First-principles data

At the PET-OMAD-S+D3(BJ) (machine-learned potential) level, Mo1 Se1 Te1 (P-3m1) ((0001)-plane biaxial strain: +2%) (remark: without LO-TO splitting) shows a highest-frequency Γ mode without LO–TO splitting of 320 cm⁻¹.

At the revTPSS level, Cr3Si-type Nb3Al shows a calculated band-gap energy of 0.00 eV. Experimentally, it has a band gap of 0 eV (a metal, no gap).

At the PET-OMat-S (machine-learned potential) level, thortveitite-type In2Si2O7 ((100)-plane biaxial strain: -1.5%) shows a V/N of 12.2 Å^3/atom. Experiment gives unstrained In2Si2O7 (C2/m) a volume of 11.89 Å³/atom (300 K, diffraction).

According to PET-MAD-S 1.6 (machine-learned potential), Ta1 Te4 W1 (P-6m2) (remark: doubtful: it includes the strain energy of another functional's geometry) has a formation energy per atom of -0.24 eV atom⁻¹.

At the PW91 level, NiAs-type CrTe (P63/mmc) (no spin) (remark: doubtful: it includes the strain energy of another functional's geometry) shows an energy relative to the FM-initialized state of 482.4 meV per Cr atom.

At the PBE+D3(BJ) level, Al2 N1 P1 (P3m1) ((10-10)-plane biaxial strain: +2.4%) shows an E_strain of 11.60 meV/atom and an average in-plane stress (tensile positive) of 5.344 GPa.

According to DFT (PBE), Ge5 Si3 (Cm) ((001)-plane biaxial strain: -3%) has a unit cell dimension a of 26.35 Å, a length of lattice vector b of 3.863 Å, a cell length c of 6.968 Å, a ρ of 4.313 g/cm3, a nearest-neighbor distance averaged over all atoms of 2.390 Å and a shortest center-to-vertex distance in the Ge coordination polyhedron of 2.387 Å.

At the DFT (PBEsol) level, Ge2 Nb3 Ta3 (R32) (-1.5% strain applied along the [0001] axis) shows a mean lateral strain ε_lat of 0.573 %.

At the HSE03 level, YLu3Ni4Sb4 (P-43m) (at 3 GPa) shows a calculated band-gap energy of 0.27 eV.

According to rVV10, Al1 In1 P2 (P4/mmm) has an average DOS within approximately ±0.2 eV of the Fermi level of 0.542 states/eV per atom.

According to PET-OMAD-S (machine-learned potential), N2 Nb1 Ti1 (P4/mmm) (+0.5% strain applied along the [001] axis) has a V/N of 10.0 Å^3/atom.

According to PBE+D3(BJ), I1 In1 Mg1 Se2 (P2/m) has a V/N of 28.9 Å^3/atom.

According to DFT (PBEsol), Fe2W Laves phase (applied [0001]–[1-100] shear of +2.4%) (remark: doubtful) has a nearest-neighbor distance averaged over all atoms of 2.413 Å, a shortest center-to-vertex distance in the W coordination polyhedron of 2.672 Å and a maximum distance from W to its first-shell neighbors of 2.891 Å.

According to DFT (PBE), a sheet of Ga2SeS has a mean in-plane stiffness (2D Young's modulus) of 70.69 N/m.

According to GW (G0W0@LDA), Na2 O1 (P6_3/mmc) has a calculated band-gap energy of 3.28 eV.

At the LAK level, Fe4N (Pm-3m) (spins ferromagnetic) shows a calculated band-gap energy of 0.00 eV.

According to r2SCAN meta-GGA, K2Au3 (Immm) (+3.6% biaxial strain in the (001) plane) has a unit cell dimension a of 5.081 Å, a length of lattice vector b of 5.697 Å, a cell length c of 9.781 Å, a ρ of 7.849 g/cm3, a nearest-neighbor distance averaged over all atoms of 3.045 Å and a shortest center-to-vertex distance in the K coordination polyhedron of 3.335 Å. When K2Au3 (Immm) is measured, a = 4.875, b = 5.545, c = 10.004 Å (diffraction, on the paper's own axes).

At the r2SCAN meta-GGA level, Ge3 Ru6 Si3 Zr1 (P-6m2) shows a calculated band-gap energy of 0.00 eV.

According to DFT (PBE), Ba3 O5 Ti1 (I4/mcm) (under an applied pressure of 16 GPa) has a unit cell dimension a of 6.965 Å, a cell length c of 11.55 Å, a ρ of 6.397 g/cm3, a nearest-neighbor distance averaged over all atoms of 2.173 Å, a shortest center-to-vertex distance in the Ba coordination polyhedron of 2.560 Å and a maximum distance from Ba to its first-shell neighbors of 2.889 Å.

According to PET-MAD-S 1.6 (machine-learned potential), As2 P2 Pb1 Si2 Sn1 (Cm) (remark: doubtful: it relaxed to a cell whose proportions differ from the given one's by over 8%) has a GH of 29.61 GPa, a Young's modulus (Voigt–Reuss–Hill average) of 76.46 GPa, a Poisson's ratio (Hill) of 0.291, an aggregate compressional wave velocity VP of 4.141 km/s, a polycrystalline transverse sound velocity of 2.248 km/s and a θD^el of 270.5 K.

According to PBE+D3(BJ), Mg1 O1 (Fm-3m) has a V/N of 9.6 Å^3/atom. Experiment gives it a volume of 9.34 Å³/atom (diffraction).

According to DFT (PBEsol), Mg1 O2 Zn1 (Ima2) (+2.25% strain applied along the [010] axis) has a maximum distance from O to its first-shell neighbors of 1.996 Å and a mean lateral strain ε_lat of -0.816 %.

According to DFT-LDA, CuAu-ordered Ga2PAs (P-4m2) has a V/N of 20.9 Å^3/atom.

At the AM05 level, O6 Ru1 Sn1 Sr2 (P4/mmm) shows a net spin moment of 0.00 Bohr magnetons per atom.

At the EAM (force field) level, Co1 Cu2 Ni1 (P3m1) ((0001)-plane biaxial strain: -2%) shows a V/N of 11.2 Å^3/atom.

At the DFT-LDA level, ScNbSe2Te2 (P-6m2) (on the lattice of YNbSe2Te2) shows an average DOS within approximately ±0.2 eV of the Fermi level of 0.981 states/eV per atom.

According to DFT (PBE), rutile RhO2 has a formation energy per atom of -0.76 eV atom⁻¹. Experimentally, it has a formation enthalpy of -245 kJ/mol (extrapolated from measurements at 850 to 1,050 K, at 298 K, from a solid-state electrochemical cell's emf).

At the SevenNet-l3i5 (machine-learned potential) level, orthorhombic PtSi ((001)-plane biaxial strain: -3.6%) shows a V/N of 15.0 Å^3/atom. When unstrained PtSi (Pnma) is measured, the volume is 14.95 Å³/atom (diffraction).

At the DFT-LDA level, Ba1 Ca1 Hf1 O6 Ti1 (I-4) ((001)-plane biaxial strain: -4.5%) shows an average in-plane stress (tensile positive) of -16.25 GPa.

At the r2SCAN meta-GGA level, Cs2 I9 Rb1 Sn3 (P-3m1) shows a formation energy per atom of -1.18 eV atom⁻¹.

According to PBE+rVV10L, Cd2 Mo1 O8 W1 (P2) (+1.2% strain applied along the [001] axis) (remark: doubtful) has a mh* (harmonic average over directions) of 1.709 m_e.

At the DFT-LDA level, As1 Mn2 Rb1 Se1 (I-4m2) (remark: not the ground state) shows a formation energy per atom of 0.17 eV atom⁻¹.